| formula | symmetry | system | expt. | functional | calculated energy band gap [eV] |
|---|---|---|---|---|---|
| AuInBi | No. 12 | - | - | HSEsol | 0.00 |
| KTlInF7 | Amm2 | - | - | MS2 | 3.07 |
| SnGeTe2 | No. 43 | (100)-oriented surface, 19.4 Å film | - | OFR2 | 0.32 |
| Co2AuCu3Sn6 | P312 | (11-20) surface, 10.6 Å film | - | AM05 | 0.00 |
| CoPt3 | Pmmm | - | - | HSE06 hybrid DFT | 0.00 |
| Ca2RhZn3 | P63/mmc | (10-10) surface, 13.8 Å film | - | r2SCAN+SOC | 0.00 |
| TiAu | - | (100) film, about 14 Å thick, with Pt for the outermost Au | - | HSE06 hybrid DFT | 0.00 |
| BaCu2P2 | P4/nmm | (100) surface, 6.3 Å film | - | vdW-DF-cx | 0.00 |
| TaTi2SnS8 | No. 10 | - | - | rev-vdW-DF2 | 0.00 |
| MgZrPd2 | - | (110) film, about 9 Å thick, with Zn for the outermost Mg | - | HSE06 hybrid DFT | 0.00 |
| Hf2NiGeSi | - | film with its surfaces parallel to the (010) planes, about 8 Å thick (on the ordered crystal's own axes), with Pd for the outermost Ge | - | r2SCAN meta-GGA | 0.00 |
| Mg4SeTe3 | No. 160 | (11-20)-oriented surface, 6.7 Å film | - | HSE06 hybrid DFT | 3.16 |
| HgSnSe | No. 156 | (11-20)-oriented surface, 8.3 Å film | - | DFT-LDA | 1.29 |
| Cu2C2N2SeS | Pm | - | - | evGW0@r2SCAN | 3.18 |
| NbSn2 | No. 139 | (100)-oriented surface, 7.3 Å film | bulk NbSn2 (Fddd): band gap = 0 eV (a metal, no gap) | DFT (PBEsol) | 0.00 |
| LaBiO2I2 | No. 99 | - | - | sX-LDA | 2.08 |